Calculated properties

With r2SCAN, we obtain for Zn3Al2Se6 in R3 a harmonic mean of the directional hole effective masses of 0.905 m₀.
With PBEsol on HSE06 bands + SOC, we obtain for Al3SbAs2 in I-4m2 a μn (directional avg., T = 300 K) of 370.1 cm²/Vs, a mobility of electrons within the basal plane at T = 300 K of 425.4 cm²/Vs, a μe,∥c (300 K) of 259.5 cm²/Vs, a directionally averaged hole mobility at 300 K of 569.0 cm²/Vs, a basal-plane μp at 300 K of 681.6 cm²/Vs and an out-of-plane (c-axis) hole mobility at 300 K of 343.9 cm²/Vs.
With PBEsol, we obtain for CuP2 in P21/c an enthalpy of formation of -0.16 eV/atom. Measurements on CuP2 (P21/c) find a formation enthalpy of -29 kcal/mol, or -0.419 eV/atom (298 K).
With r2SCAN, we obtain for Cd2HgZnTe4 in P-4m2 a mean atomic volume of 33.6 A^3/atom.
With r2SCAN+SOC, we obtain for Rb3K3Hg3Te2Se in Imm2 a mean atomic volume of 36.2 A^3/atom.
Calculations on LaYSe4 in C2/m with LDA yield a conduction-band effective mass of 0.39 m₀.
With MS-B86bl, we obtain for Sc2C in R-3m a mean atomic volume of 18.1 A^3/atom.
With r2SCAN, we obtain for CsCuSe in Cmcm (-1.2% uniaxial strain along [100]) a strain-induced change in total energy of 0.285 meV per atom and a longitudinal stress in uniaxial tension (+) or compression (−) of -0.206 GPa.
With PBEsol, we obtain for CsMgSb in P4/nmm a Debye temperature ΘD from the average sound velocity of 170.9 K.
Calculations on zinc-blende cadmium telluride in F-43m with HSE06 yield a theoretical band gap Eg of 1.52 eV. Experiment gives it a band gap of 1.44 eV.
Calculations on cesium niobate in P4mm with r2SCAN (remark: doubtful) yield a harmonic mean of the directional hole effective masses of 1.608 m₀.
Calculations on MgHfSiO5 in Cc with r2SCAN+D3(BJ) (remark: without LO-TO splitting) yield a highest-frequency Γ mode without LO–TO splitting of 1004 cm^-1.
Calculations on HfMoGe2 in R-3m with TPSS yield a DOS within ~0.2 eV of EF of 0.607 states/eV per atom and a ⟨vF⟩ of 2.958 10⁵ m/s.
With PBEsol, we obtain for Ge5Si in P21 a K0 of 63 GPa.
Calculations on TiAg in Pmma (biaxial ε∥ = -2.4%, (010) plane) with PBEsol+DMFT yield a largest screened d-shell local moment in the paramagnetic phase of 0.711 Bohr magnetons, a largest instantaneous d-shell magnetic moment of 1.805 Bohr magnetons and a quasiparticle mass enhancement of 1.708.
With HSE06, we obtain for MgB2C2 in I4/mcm a theoretical band gap Eg of 1.51 eV.